Computed values

GFN1-xTB (tight binding) run on 2H-SiC, -1.6% uniaxial strain parallel to [1-100] finished: cell volume per atom = 11.2 Å^3/atom [experiment: unstrained SiC (P63mc): volume 10.34 Å³/atom (diffraction)]
HISS run on cubic K (Im-3m), +2% equibiaxial strain in (001) finished: density of electronic states g(E) within roughly 0.2 eV on either side of the Fermi level = 0.674 states/eV per atom, average vF = 9.401 10⁵ m/s
r²SCAN run on tetragonal HfZrTa2Ge2 (I4mm), +0.5% uniaxial strain parallel to [110] finished: frequency of the lowest Γ-point optical mode (negative values denote imaginary frequencies) = 99.83 cm⁻¹
SevenNet-0 (machine-learned potential) run on rhombohedral Cd2Fe3Si (R-3m) (remark: without LO-TO splitting) finished: top zone-centre optical mode = 383 cm⁻¹
TM run on tetragonal MgZrRuRh (P4mm) finished: heat of formation = -0.52 eV per atom
r²SCAN run on tetragonal In3Al2Sb5 (I-4m2) (remark: without LO-TO splitting) finished: top zone-centre optical mode = 318 cm⁻¹
PET-OMAD-S (machine-learned potential) run on cubic LaScGa2 (Fm-3m) finished: longitudinal sound velocity vl (polycrystalline) = 4.056 km/s, polycrystalline transverse sound velocity = 2.013 km/s, Debye temperature from elastic wave velocities = 240.3 K
PBEsol0 run on trigonal InMnGaF6 (P312), +3% equibiaxial strain in (0001) finished: cell volume per atom = 16.7 Å^3/atom
r²SCAN run on Fe2Ga3 (P-3m1) finished: heat of formation = -0.10 eV per atom
vdW-DF3-opt1 run on trigonal Hf3SSe4Te (P3m1), -1% uniaxial strain parallel to [11-20] finished: density of electronic states g(E) within roughly 0.2 eV on either side of the Fermi level = 0.185 states/eV per atom
GGA-PBEsol run on tetragonal MgTiGa2 (P4/mmm), ε = +1.6% along [001], all other strain components zero (remark: without LO-TO splitting) finished: top zone-centre optical mode = 320 cm⁻¹
HSE run on V3Mo2Pd (P4/mmm) finished: calculated bandgap = 0.00 eV
PET-OMAD-S (machine-learned potential) run on tetragonal Ru3CuAl4 (P4/mmm) finished: cell volume per atom = 13.1 Å^3/atom
TASK run on Ag2Al2SSe3 (C2) finished: calculated bandgap = 2.97 eV
GGA-PBEsol run on Ni3Au3Ag2 (Fmm2) finished: heat of formation = 0.17 eV per atom
GAM run on La2AuCu (P4/mmm) finished: density of electronic states g(E) within roughly 0.2 eV on either side of the Fermi level = 1.262 states/eV per atom, average vF = 2.955 10⁵ m/s
GGA-PBEsol run on Zr2CO (Pmma) finished: K0 = 224 GPa
rev-vdW-DF2 run on trigonal CaAu2Te2 (P-3m1) finished: K0 = 38 GPa
rVV10 run on trigonal Sn2S3Te (P3m1) finished: cell volume per atom = 26.0 Å^3/atom
LDA run on tetragonal CaRuPtSi2 (I-4m2) (remark: without LO-TO splitting) finished: top zone-centre optical mode = 464 cm⁻¹
GGA-PBEsol run on trigonal SrCd2F6 (P-31m) finished: c33 = 56.42 GPa, c44 = 30.84 GPa, highest Gamma-point phonon wavenumber of the calculated cell = 403.7 cm⁻¹, Poisson's ratio (Voigt–Reuss–Hill average) = 0.357, longitudinal sound velocity vl (polycrystalline) = 4.241 km/s, polycrystalline transverse sound velocity = 1.998 km/s
evGW@r2SCAN run on CdIn2SiN4 (I-42m), at 10 GPa finished: calculated Eg (direct) = 2.486 eV
DSH run on orthorhombic CsRbLi2Zn2O4 (C222) finished: calculated Eg (direct) = 5.813 eV
GGA-PBEsol run on orthorhombic Mg2GaAsN4 (Pmn2_1) finished: electron effective mass m* = 0.22 m_e